Calculated properties

ordered GeS0.5Se0.25Te0.25 (No. 6), (001) plane strained biaxially by +1%
functional: rev-vdW-DF2
volume: 24.0 Å³/atom

Cd2Sb2O7 (Fd-3m)
functional: PBE
volume: 13.0 Å³/atom

AlCu (No. 123), (001) plane strained biaxially by +0.75%
functional: PBEsol
volume: 13.1 Å³/atom
measured: unstrained AlCu (C2/m): volume 14.03 Å³/atom (diffraction)

InNbZr2H6 (Amm2), at 1.5 GPa
functional: rVV10
volume: 11.1 Å³/atom

CoOSZn (No. 156), (0001) plane strained biaxially by +1.2%
functional: PBEsol
volume: 14.8 Å³/atom

Ba3O5Ti (No. 140)
functional: PBEsol
volume: 17.3 Å³/atom

Sr3Nb2HfO9 (P-3m1)
functional: WC
volume: 13.3 Å³/atom

Cr6Ge6Y (No. 191)
functional: PBE
volume: 14.4 Å³/atom

ordered GaP0.5Sb0.5 (No. 115), (001) plane strained biaxially by +2%
functional: PBE+D3(BJ)
volume: 25.0 Å³/atom

Cd2Zn2S3Se (P3m1)
functional: MACE-MPA-0 (machine-learned potential)
volume: 24.1 Å³/atom

Se4Te2Zr3 (No. 12), P = 1.5 GPa
functional: optB88-vdW
volume: 27.1 Å³/atom

silica (No. 15)
functional: MACE-MPA-0 (machine-learned potential)
volume: 15.8 Å³/atom
measured: volume 17.22 Å³/atom (diffraction)

ordered In0.5Al1.5O3 (No. 8)
functional: r2SCAN
volume: 10.5 Å³/atom

ordered SrClBr0.5I0.5 (No. 160)
functional: PBE
volume: 35.6 Å³/atom

Cl7Ga4 (No. 166), P = 6 GPa
functional: PET-OMat-S (machine-learned potential)
volume: 22.4 Å³/atom

CdCl2-type cadmium bromide
functional: PET-OMat-S+D3(BJ) (machine-learned potential)
volume: 29.2 Å³/atom